Calculated properties

At the PBE level, AlTaO4 in Pbcn (-3% biaxial strain in the (100) plane) shows a V/N of 10.0 Å³ per atom. As measured, unstrained AlTaO4 (Pbcn) has a volume of 10.06 Å³/atom (diffraction).
At the LDA level, SnSi11 in Cm (-2.25% uniaxial strain along [001]) shows a hole effective mass (harmonic mean over directions) of 0.209 m_0.
According to PBEsol, tetragonal Lu2ScAlO6 in I4/m has a V/N of 10.9 Å³ per atom.
According to TPSS, orthorhombic ordered Si1.5Ge0.5C in Cmc21 (remark: doubtful) has an electronic density of states near the Fermi level (within about 0.4 eV) of 0.203 states/eV per atom.
According to PBEsol, HfTiN2 in P4/mmm (+1.6% uniaxial strain along [110]) has a lowest zone-centre optic mode frequency (negative when imaginary) of 196.7 cm-1.
According to MACE-MPA-0 (machine-learned potential), TiNiCuCd in P4mm has a lowest zone-centre optic mode frequency (negative when imaginary) of 93.83 cm-1.
At the PBEsol level, cubic CuSe in Fm-3m shows an enthalpy of formation of -0.09 eV atom⁻¹. As measured, CuSe (P63/mmc) has a formation enthalpy of -39.5 kJ/mol (298 K).
At the r2SCAN+rVV10 level, trigonal MoSnTe4 in P3m1 shows an electronic density of states near the Fermi level (within about 0.2 eV) of 0.543 states/eV per atom.
At the PBEsol level, monoclinic BaO6BrCl in Cc (remark: doubtful) shows a hole effective mass (harmonic mean over directions) of 5.334 m_0.
At the LDA level, ScAlO3 in Cm (-1.6% uniaxial strain along [100]) (remark: doubtful: the differences between the cells may be largely numerical noise or rounding) shows a conduction-band effective mass of 1.60 m_0.
According to PET-OMat-S (machine-learned potential), orthorhombic ZrWSi4 in Amm2 has a B0 of 146 GPa.
At the MACE-MPA-0 (machine-learned potential) level, orthorhombic Ti2WGe6 in C222 shows a B0 of 154 GPa.
At the PBE level, 3C-SiC (under uniaxial strain of +1.5% in the [110] direction) (remark: without LO-TO splitting) shows a highest Γ-point phonon frequency of 775 cm-1. Measurements on unstrained SiC (3C (zinc blende), F-43m) find a highest zone-centre phonon of 797.5 cm⁻¹ (292 K, FTIR reflectance).
At the PBEsol level, orthorhombic CsCuCl3 in C2221 shows a longest Cl bond length in the first coordination shell of 2.345 Å.
According to CHGNet 0.3.0+D3(BJ) (machine-learned potential), orthorhombic BaH2 in Pnma has a V/N of 17.8 Å³ per atom. As measured, it has a volume of 18.54 Å³/atom (diffraction).
At the rigid-ion Morse (force field) level, trigonal ZrGeSi2O8 in P3m1 (remark: without LO-TO splitting) shows a highest Γ-point phonon frequency of 1210 cm-1.
According to PW91, orthorhombic PdCuSn8 in C222 (under uniaxial strain of +2.4% in the [100] direction) has a calculated bandgap of 0.00 eV.
At the PBEsol+SOC level, a freestanding sheet of PtSe2 (in-plane εxx = εyy = +1.5%) shows a calculated bandgap of 1.23 eV.
According to RPBE, rhombohedral Li7VO6 in R3 (remark: doubtful: it includes the strain energy of another functional's geometry) has an enthalpy of formation of -1.83 eV atom⁻¹.
According to MACE-MPA-0 (machine-learned potential), tetragonal MnCuCo2Pt2Ni2 in P4/mmm has a V/N of 12.8 Å³ per atom.
At the r2SCANh level, hexagonal MnNBr in P-6m2 (P = 3 GPa) (remark: not the ground state) shows a magnetic moment per atom of 1.33 μ_B/atom.
According to PET-MAD-S 1.6+D3(BJ) (machine-learned potential), monoclinic In3Ga3As4Sb2 in Cm has a B0 of 56 GPa.
At the r2SCAN level, trigonal CdZn5S6 in P3m1 (P = 1.5 GPa) shows a calculated minimum direct band gap of 2.188 eV.
According to PBE0@PBE, a freestanding sheet of BiSbSeTe2 (in-plane εxx = εyy = +1.5%) has a calculated bandgap of 1.60 eV.